Simulation summary

The (100) surface of SnGeO4 (space group Cmmm) (12.9 Å film) was studied in PBE+D3 (remark: doubtful: it includes the strain energy of another functional's geometry), where its specific surface energy equals 1.23 J/m2.
Within SevenNet-0 (machine-learned potential), a neutral vacancy on the O sublattice (V_O) (site 5 of 6) in Ga3AlO6 (space group Cm) (30-atom supercell, elemental reference states) is found to have a formation energy of 5.17 eV.
A neutral vacancy on the Fe sublattice (V_Fe) in Bi2FeAlO6 (space group R3) (40-atom supercell, elemental reference states) was studied in GGA-PBEsol (remark: not the ground state), where its formation energy equals 3.35 eV.
A (001) thin film of HfC (~12 Å thick) was studied in GGA-PBE, where its work function φ equals 4.16 eV.
The (11-20) surface of GaInAsSb (space group P3m1) (8.6 Å film) was studied in GGA-PBEsol, where its mean distance to the closest neighbouring atom equals 2.537 Å, its slab thickness between the outermost nuclei equals 7.036 Å and its minimum atomic pair distance r_min equals 2.420 Å.
A (11-20)-oriented surface of HfWVC3 (space group P3m1) (film 7.8 angstroms in thickness) was studied in GGA-PBE, where its work function φ equals 3.90 eV.
TaNbWSe2S4 (space group Cm) was studied in SevenNet-l3i5 (machine-learned potential) (remark: doubtful: it includes the strain energy of another functional's geometry), where its alloy formation enthalpy from the Cm parent compounds TaNbWS6 and TaNbWSe6 equals -0.446 meV atom⁻¹.
Within GGA-PBEsol, W2Mo5 (space group C2/m) is found to have a mean atomic volume of 15.4 Å³ per atom.
Within HSE06@PBE, Ge2NCl (space group Pmn21) is found to have a calculated direct band gap of 1.534 eV.
Within PET-MAD-S 1.6+D3(BJ) (machine-learned potential), a two-dimensional (2D) nanosheet of MgSbSe3 (space group R-3) (3L) is found to have a cleavage energy E_cl of 0.35 J/m2.
Within GGA-PBEsol, a neutral vacancy on the O sublattice (V_O) in rock-salt ZnO (space group Fm-3m) (32-atom supercell, Zn-rich conditions) (remark: doubtful) is found to have a formation energy of 1.40 eV.
A neutral vacancy on the Fe sublattice (V_Fe) in FeAl (space group Pm-3m) (32-atom supercell, Fe-rich conditions) was studied in GGA-PBE, where its formation energy equals 0.71 eV.
Within r²SCAN, the (010) surface of Ga2AlPAs2 (space group Cm) (5.9 Å film) is found to have an electron affinity (EA) of 4.88 eV.
Within GGA-PBEsol, the (001) surface of Ca3NAs (space group Pnma) (10.0 Å film) is found to have a specific surface energy of 0.86 J/m2.
Within PBE+D3(BJ), a two-dimensional (2D) nanosheet of BiSbTe3 (space group R3m) (3L) (remark: doubtful) is found to have an electron affinity (EA) of 4.43 eV.
Within AM05, a (11-20)-oriented surface of InScN2 (space group P3m1) (film 3.5 angstroms in thickness) is found to have a calculated E_g of 1.79 eV.
Within PBE+D3(BJ), a two-dimensional (2D) nanosheet of HfPtS4 (space group C2/m) (2L) is found to have an IP of 6.11 eV.
Within vdW-DF, a (100)-oriented surface of CoNi6 (space group C2/m) (film 14.9 angstroms in thickness) is found to have a total magnetic moment per atom of 0.78 μ_B/atom.
Within GGA-PBE, CaLaSn (space group P63/mmc) is found to have a DOS within ~0.4 eV of E_F of 0.756 states/eV per atom.
A sheet of orthorhombic GeS (space group Pnma) (4 layers) was studied in rev-vdW-DF2 (remark: doubtful), where its electron effective mass equals 1.65 m_0.
Experiment gives Si (Fd-3m) a volume of 20.02 Å³/atom (298 K, diffraction). Within GGA-PBEsol, diamond cubic Si (space group Fd-3m) is found to have a mean atomic volume of 20.0 Å³ per atom.
CSi7 (space group Cm) was studied in PET-OMat-S (machine-learned potential), where its mean atomic volume equals 17.5 Å³ per atom.
A sheet of InGaSSe (space group R3m) (1 layer) was studied in PBE0@PBE, where its calculated E_g equals 2.90 eV.
Within GGA-PBEsol, a (10-10)-oriented surface of HfTi2N3 (space group P-3m1) (film 10.6 angstroms in thickness) is found to have a calculated E_g of 0.00 eV.
Within revPBE+D3(BJ), the (010) surface of Ag2Cu3Al5 (space group C2/m) (8.3 Å film) is found to have a DOS within ~0.2 eV of E_F of 0.385 states/eV per atom.
Within HSE, the (111) surface of cubic Ag2O (space group Pn-3m) (11.1 Å film) is found to have an electron affinity (EA) of 4.30 eV.
Within PET-OMAD-S (machine-learned potential), Li4Sc2TaNbS8 (space group C2/m) is found to have a ΔH_f of -1.50 eV per atom.
Within DFT-LDA, a (11-20)-oriented surface of silver subfluoride (Ag2F) (film 4.4 angstroms in thickness) is found to have a DOS within ~0.2 eV of E_F of 0.257 states/eV per atom.
In the lab, bulk SrS (NaCl structure, Fm-3m) shows a smallest direct gap of 4.83 eV (2 K, at X). A (001)-oriented surface of rock-salt SrS (film 12.1 angstroms in thickness) was studied in GGA-PBE, where its calculated direct band gap equals 2.590 eV.
A neutral vacancy on the H sublattice (V_H) (site 1 of 2) in LiH2N (space group C2) (32-atom supercell) was studied in revPBE, where its total magnetization of the cell equals 1 Bohr magnetons and its largest local magnetic moment (spin contribution) equals 0.822 Bohr magnetons.
Within PET-OMAD-S+D3(BJ) (machine-learned potential), WPBr (space group R3m) is found to have a ΔH_f of -0.20 eV per atom.
Neutral H at an interstitial site (H_i) in Mg5Zn2O7 (space group C2/m) (42-atom supercell, elemental reference states) was studied in GGA-PBE, where its formation energy equals 2.85 eV.